Simulation summary

1. fluorite-type AuIn2, [111] axis strained uniaxially by +1.5%: HISS N(E) within ~0.2 eV of EF 0.294 states/eV per atom, avg. Fermi velocity vF 14.16 10⁵ m/s
2. cubic Ta-Mo-Os compound Ta2MoOs (space group Fm-3m, no. 225), biaxial ε∥ = +4.5%, (111) plane: DFT-LDA N(E) within ~0.2 eV of EF 0.262 states/eV per atom, avg. Fermi velocity vF 4.554 10⁵ m/s
3. Ta2Re2Se5Te3 (space group P3m1): GAM (remark: doubtful: it includes the strain energy of another functional's geometry) enthalpy of formation 0.09 eV/atom
4. YGaCO (space group R-3m): DFT (r2SCAN) B0 158 GPa
5. orthorhombic Si7GeSn6 (space group Imm2, no. 44): MACE-MPA-0 (machine-learned potential) average volume per atom 26.5 Å3/atom
6. tetragonal Sr2Zn4GeSi3 (space group P-4m2, no. 115), +2% biaxial strain in (001), no Poisson relaxation: DFT (r2SCAN) average distance from each atom to its closest neighbor 2.690 angstrom, minimum first-shell distance around Ge 2.607 angstrom, maximum distance from Ge to its first-shell neighbors 2.607 angstrom
7. rhombohedral Rh-Pt compound Rh4Pt (space group R-3m, no. 166): PBEsol+DMFT highest long-lived on-site d-electron moment in the paramagnetic (PM) phase 0.134 μB, highest instantaneous on-site magnetic moment of the d electrons 1.312 μB, m*/m_band 1.187
8. Na2ScSbSe4 (space group P2/m): DFT (r2SCAN) VRH shear modulus G 28.32 GPa, VRH Young's modulus 69.88 GPa, Poisson's ratio (Hill) 0.234, aggregate compressional wave velocity VP 4.262 km/s, S-wave velocity of the polycrystalline material 2.512 km/s
9. monoclinic C5H13Cl3N2Zn (space group P21, no. 4), at p = 4 GPa: rVV10 average volume per atom 9.2 Å3/atom [experiment: C5H13Cl3N2Zn (P21) at ambient pressure: volume 11.21 Å³/atom (293 K, diffraction)]
10. KIrSe2 (space group P-3m1): Hartree-Fock+SOC (remark: without LO-TO splitting) highest optical phonon frequency at Γ 229 cm⁻¹
11. hexagonal Ru-Ir compound Ru7Ir (space group P-6m2, no. 187): DFT (r2SCAN) average volume per atom 13.6 Å3/atom
12. C6Al2Cl10N2S4 (space group P-1), at 1 GPa: HSE06+D3 effective mass of electrons 2.28 m_e
13. MgAl2Te4 (space group Ama2): MACE-MPA-0 (machine-learned potential) VRH shear modulus G 13.71 GPa, VRH Young's modulus 35.45 GPa, Poisson's ratio (Hill) 0.293, aggregate compressional wave velocity VP 3.365 km/s, S-wave velocity of the polycrystalline material 1.821 km/s, Debye temperature ΘD from the average sound velocity 187.2 K
14. rhombohedral NaNCO (space group R3m, no. 160): TASK harmonic average of the effective mass of holes over crystal directions 2.578 m_e
15. Mn3Pt12Cu (space group P4/mmm): DFT (r2SCAN) enthalpy of formation -0.43 eV/atom
16. tetragonal strontium tin oxide (Sr2SnO4) (space group P42/ncm, no. 138), biaxial ε∥ = +1.2%, (001) plane: vdW-DF-cx computed VBM–CBM gap 2.70 eV [experiment: unstrained Sr2SnO4 (Cmce): optical gap 4.6 eV (roughly, at an unstated temperature, by optical absorption)]
17. rhombohedral hafnium vanadium chromium carbide (HfV2CrC4) (space group R3m, no. 160): SevenNet-l3i5 (machine-learned potential) average volume per atom 9.7 Å3/atom
18. TaRuFeAl (space group F-43m): r2SCAN+rVV10 effective mass of electrons 0.24 m_e
19. triclinic C14H12Cl6Si2 (space group P-1, no. 2), biaxial ε∥ = +1.5%, (001) plane: HSE06+BSE binding energy E_bind of the lowest momentum-direct exciton 1.949 eV, first bright exciton energy EX 4.317 eV, index of refraction at 589 nm (excitons included) 1.830
20. orthorhombic Fe-Ni-Ag compound FeNi3Ag (space group Cmcm, no. 63): DFT (PBEsol) net spin moment 0.93 μB/atom
21. trigonal Mn2GeBr6 (space group P-31m, no. 162), P-31m-ordered, unlike-pair fraction 33%: hybrid DFT (HSE06) (remark: doubtful: it includes the strain energy of another functional's geometry) energy relative to the P-31m ordering with 67% unlike pairs 3.308 meV/atom
22. orthorhombic C2HCl5 (space group Pnma, no. 62), [001] axis strained uniaxially by +0.8%: DFT-LDA effective mass of electrons 2.08 m_e
23. rhombohedral LaOH (space group R-3m, no. 166): DFT (r2SCAN) B0 90 GPa
24. BaMnAs (space group P4/nmm): v2-sregTM N(E) within ~0.2 eV of EF 0.581 states/eV per atom, degree of spin polarisation around EF -34.09 %, highest spin magnetic moment among all atomic sites 2.039 μB
25. monoclinic Sr-Ag-Sn compound Sr2AgSn (space group P21/m, no. 11): WC N(E) within ~0.2 eV of EF 0.611 states/eV per atom
26. tetragonal cobalt ruthenium silicide (Co4RuSi5) (space group P4/m, no. 83): SOGGA N(E) within ~0.2 eV of EF 0.643 states/eV per atom
27. HfTi2Ga4 (space group Immm), at 16 GPa: HISS computed VBM–CBM gap 0.00 eV
28. GaBP2 (space group P3m1): SCAN computed VBM–CBM gap 0.47 eV
29. monoclinic gallium scandium nitride (Ga2Sc3N5) (space group C2/m, no. 12), biaxial ε∥ = +3%, (010) plane: DFT (PBEsol) average volume per atom 11.0 Å3/atom
30. monoclinic Ca5MgTe5S (space group Cm, no. 8), biaxial ε∥ = +0.75%, (100) plane: evGW0@r2SCAN computed VBM–CBM gap 3.17 eV
31. orthorhombic calcium magnesium titanium oxide (CaMgTi4O8) (space group Amm2, no. 38): DFT (PBEsol) average volume per atom 10.1 Å3/atom
32. Sc3Hf2TaIr6 (space group Cmmm): BEEF-vdW enthalpy of formation -0.89 eV/atom